DFT results

Within DFT (r2SCAN), rutile-type tantalum dioxide is found to have an average DOS within approximately ±0.2 eV of the Fermi level of 0.378 states/eV per atom.

cubic perovskite BTO (optimized at 4 GPa from an initial Imma geometry) was studied in DFT-PBEsol, where its Hill shear modulus equals 124.3 GPa, its VRH-averaged elastic modulus E equals 308.4 GPa, its single-crystal elastic constant C11 equals 351.5 GPa, its single-crystal elastic constant C12 equals 121.5 GPa, its single-crystal elastic constant C44 equals 130.9 GPa and its enthalpy difference with respect to the Pm-3m structure equals -0.08 meV/atom. Experimentally, BaTiO3 (P4mm) at ambient pressure has a shear modulus of 38 GPa (ceramic, 298 K, about 99% dense, ultrasonic). Experimentally, BaTiO3 (cubic, Pm-3m) at ambient pressure has a Young's modulus of 120 GPa (ceramic, above Tc), a C11 of 214 GPa, a C12 of 140 GPa and a C44 of 119 GPa.

Within DFT (LDA), trigonal Te in P3121 is found to have a V/N of 31.1 A^3/atom. Experimentally, it has a volume of 33.94 Å³/atom (diffraction).

HfSSe in P3m1, No. 156 was studied in rev-vdW-DF2 (remark: without LO-TO splitting), where its ω_max(Γ) equals 299 cm-1.

A sheet of W2Se3S was studied in DFT-PBEsol, where its theoretical lowest direct band-gap energy E_dir equals 1.691 eV.

Within DFT (LDA), W2MoO9 in P4/mmm is found to have an average DOS within approximately ±0.4 eV of the Fermi level of 0.234 states/eV per atom.

Within rev-vdW-DF2, Ge2SbGaTe5 in P3m1, No. 156 is found to have a V/N of 28.4 A^3/atom.

Hf5CuSn3 in P63/mcm, No. 193 (4 GPa) was studied in DFT (r2SCAN), where its V/N equals 19.8 A^3/atom.

Al3P2As in P-3m1 (+3% biaxial strain in the (0001) plane, other dimensions held) was studied in DFT (LDA), where its average DOS within approximately ±0.2 eV of the Fermi level equals 0.364 states/eV per atom.

Within r2SCAN+rVV10, ScGeBi3Te7 in P3m1, No. 156 is found to have a heat of formation of -0.46 eV atom⁻¹.

ordered Sc0.2Ga0.4Al0.4N in C2/m, No. 12 was studied in DFT-PBE, where its V/N equals 9.6 A^3/atom.

Y3ScIn2N6 in Pmmm, No. 47 was studied in DFT-PBEsol, where its V/N equals 13.3 A^3/atom.